Simulation summary

## NaInTe2 (I4/mcm)
r²SCAN0 results
volume per atom: 32 A^3/atom
measured: volume 31.53 Å³/atom (diffraction)

## Ge
HSEsol results
elastic stiffness c33: 135 GPa
elastic stiffness c44: 71.1 GPa
elastic stiffness c66: 71.1 GPa
measured: C44 66.8 GPa (single crystal, 298 K)

## pseudobrookite-type MgTi<sub>2</sub>O<sub>5</sub>
vdW-DF2 results
elastic stiffness c33: 228 GPa
elastic stiffness c44: 67.8 GPa
elastic stiffness c66: 53.0 GPa

## antimonselite (Sb<sub>2</sub>Se<sub>3</sub>)
RPBE results
remark: it relaxed far from the starting structure
maximum phonon frequency at Γ with the non-analytical term correction: 229 cm⁻¹

## orthorhombic LuFeO3 (Pnma)
HSEsol results
E<sub>f</sub>: -2.8 eV per atom

## C-type Gd<sub>2</sub>O<sub>3</sub>
r²SCAN0 results
volume per atom: 16 A^3/atom
measured: volume 15.70 Å³/atom (diffraction)

## NH<sub>4</sub>Cl phase III
GGA-PBEsol results
volume per atom: 9 A^3/atom

## rhombohedral NaYbS<sub>2</sub> (No. 166)
MS2 results
theoretical VBM–CBM gap: 0.0 eV
measured: optical gap 2.7 eV (roughly, at an unstated temperature, by optical absorption)

## chalcopyrite CdSiAs<sub>2</sub> (No. 122)
revPBE+D3 results
volume per atom: 23 A^3/atom

## eulytine (Bi<sub>4</sub>Si<sub>3</sub>O<sub>12</sub>)
optB88-vdW results
E<sub>f</sub>: -2.2 eV per atom

## rutile MnF<sub>2</sub> (No. 136)
GGA-PBE results
modulus of elasticity in shear (isotropic): 27.2 GPa
Young's modulus (isotropic average): 73.6 GPa
Poisson coefficient ν in the isotropic approximation: 0.354
elastic stiffness c11: 97.0 GPa
elastic stiffness c12: 74.8 GPa
elastic stiffness c13: 68.9 GPa
measured: shear modulus 29.99 GPa (rutile, 293 K, Hill average of single-crystal constants, pulse ultrasonic), Poisson's ratio 0.349 (rutile, 293 K, Hill average of single-crystal constants, pulse ultrasonic), C11 100.2 GPa (rutile, single crystal, resonance frequency), C12 79.5 GPa (rutile, single crystal, 300 K, ultrasonic velocity), C13 71 GPa (rutile, single crystal, resonance frequency)

## Ba2B6O9(OH)4 (P21)
GGA-PBEsol results
volume per atom: 10 A^3/atom
measured: volume 9.86 Å³/atom (296 K, diffraction)

## rock-salt SrSe (Fm-3m)
r²SCAN results
remark: without LO-TO splitting
top zone-centre optical mode: 135 cm⁻¹
measured: zone-centre TO phonon 141 cm⁻¹

## orthorhombic perovskite NaOsO<sub>3</sub>
optB88-vdW results
theoretical min. direct gap: 0.22 eV
measured: band gap 0.1 eV (extrapolated to 0 K, by optical conductivity)

## L12-ordered CoPt<sub>3</sub>
RPBE results
bulk modulus B: 213 GPa

## orthorhombic SrBi<sub>2</sub>Nb<sub>2</sub>O<sub>9</sub>
vdW-DF3-opt2 results
volume per atom: 14 A^3/atom
measured: volume 13.53 Å³/atom (diffraction)

## trigonal Cs<sub>3</sub>Bi<sub>2</sub>I<sub>6</sub>Cl<sub>3</sub> (No. 164)
B3LYP results
remark: it relaxed far from the starting structure
volume per atom: 50 A^3/atom

## cubic NiO
RPBE results
maximum phonon frequency at Γ with the non-analytical term correction: 416 cm⁻¹
longitudinal-optical (LO) phonon frequency at the Brillouin zone center: 416 cm⁻¹
measured: zone-centre LO phonon 560 cm⁻¹ (NaCl-type, 298 K, black NiO, cation deficient, infrared)

## rhombohedral CsGeCl<sub>3</sub>
r²SCAN+D4 results
E<sub>f</sub>: -1.6 eV per atom

## rock salt NaI
optB88-vdW results
theoretical VBM–CBM gap: 3.7 eV
measured: band gap 5.9 eV

## beta-RuP<sub>4</sub> (No. 2)
r²SCANh results
theoretical VBM–CBM gap: 1.9 eV
measured: band gap 0.64 eV (h, triclinic, powder, 400 to 550 K, thermal gap, twice the resistivity activation energy, resistivity vs temperature)

## hexagonal ZrIrSn (No. 190)
r²SCANh results
E<sub>f</sub>: -0.9 eV per atom

## rhombohedral Ni<sub>3</sub>S<sub>2</sub>
vdW-DF-cx results
volume per atom: 13 A^3/atom
measured: volume 13.60 Å³/atom (diffraction)

## skutterudite Ru₄CeSb₁₂
BLYP results
modulus of elasticity in shear (isotropic): 48.5 GPa
Young's modulus (isotropic average): 120 GPa
Poisson coefficient ν in the isotropic approximation: 0.238
elastic stiffness c11: 161 GPa
elastic stiffness c12: 34.2 GPa
elastic stiffness c13: 34.2 GPa
measured: C11 152 GPa (filled skutterudite, single crystal, 77 K, ultrasonic phase comparison)